In2GaAlS6 in P-6m2; SevenNet-l3i5 (machine-learned potential); volume: 21.5 Å³/atom
Zr3Ag in Pm-3m, -0.5% biaxial strain in the (001) plane; revPBE; volume: 21.6 Å³/atom; vs observed: unstrained Zr3Ag (P4/mmm): volume = 20.78 Å³/atom (diffraction)
Cu3AsSe3S in R3m; PBEsol; density of states within about 0.2 eV of the Fermi level: 0.605 states/eV per atom
ilmenite-type magnesium metatitanate; PBEsol (remark: doubtful: the k-points may have missed a band edge, or a crossing of bands); mean electron mass: 3.62 m_e
SrTaNO2 in Pmc21; PBEsol; transverse speed of sound in a polycrystal: 3.429 km/s; elastic Debye temperature: 482.1 K
TlGeN2 in P63/mmc, at 6 GPa; LAK; calculated band gap: 0.00 eV
TiMoS2Se2 in P3m1, +1.5% biaxial strain in the (0001) plane; GFN1-xTB (tight binding) (remark: doubtful: it relaxed to a cell whose proportions differ from the given one's by over 8%); energy relative to the unstrained cell: 4.149 meV/atom; mean in-plane stress, positive in tension: 2.182 GPa
ZrSnS3Se in P3m1, +1.5% uniaxial strain along [1-100], other dimensions held; HSE06@PBE; calculated smallest direct gap: 2.109 eV
W3Mo in P2/m, +1.5% uniaxial strain along [100]; SevenNet-l3i5 (machine-learned potential); volume: 16.2 Å³/atom
Mg2Si in Fm-3m; vdW-DF2 (remark: without LO-TO splitting); top optical phonon: 270 cm-1; vs observed: highest zone-centre phonon = 266.9 cm⁻¹ (300 K, infrared-active TO mode)
WMo3N4 in P-6m2; LDA; density of states within about 0.4 eV of the Fermi level: 0.390 states/eV per atom
HfGeSi2O8 in I-4m2; HSE06@PBE; calculated smallest direct gap: 2.898 eV
PbHfMoO6 in F-43m, on the lattice of BaHfMoO6; PBE0@PBE; calculated band gap: 3.70 eV
wurtzite ZnSe in P63mc, -1.5% biaxial strain in the (0001) plane; Stillinger-Weber (force field); energy relative to the unstrained cell: 3.638 meV/atom; mean in-plane stress, positive in tension: -1.712 GPa
SnSiGe2 in P3m1, +0.75% biaxial strain in the (0001) plane; MS2; energy relative to the unstrained cell: 1.234 meV/atom; mean in-plane stress, positive in tension: 1.162 GPa
Hf2TiNbN4 in R3m; PET-OMAD-S (machine-learned potential); bulk modulus: 262 GPa
MgSiO3 in Pbcn, -1.5% biaxial strain in the (010) plane; LDA; calculated band gap: 4.82 eV; vs observed: unstrained MgSiO3 (enstatite, Pbca): band gap = 8.8 eV (300 K, normal-incidence specular reflectance)
Sn2GeSi5 in Cm, +0.8% uniaxial strain along [001]; GFN1-xTB (tight binding); volume: 24.4 Å³/atom
Pb8S3Se5 in C2/m; PBE; volume: 28.8 Å³/atom
Mg2Mn9GaO16 in R3m; PBE+U; largest spin moment on one atom: 4.560 μB
RuCoPdSi6 in Imm2; AM05; density of states within about 0.2 eV of the Fermi level: 0.206 states/eV per atom
cubic TlCaF3; r²SCAN; calculated band gap: 4.94 eV
VFeC in P3m1, +1.6% uniaxial strain along [0001]; PW91; density of states within about 0.2 eV of the Fermi level: 0.891 states/eV per atom; mean Fermi velocity: 2.365 10⁵ m/s; spin polarisation near the Fermi level: 20.94 %; largest spin moment on one atom: 1.147 μB
AlB3As4 in Pmm2; PBE+D3(BJ); volume: 19.1 Å³/atom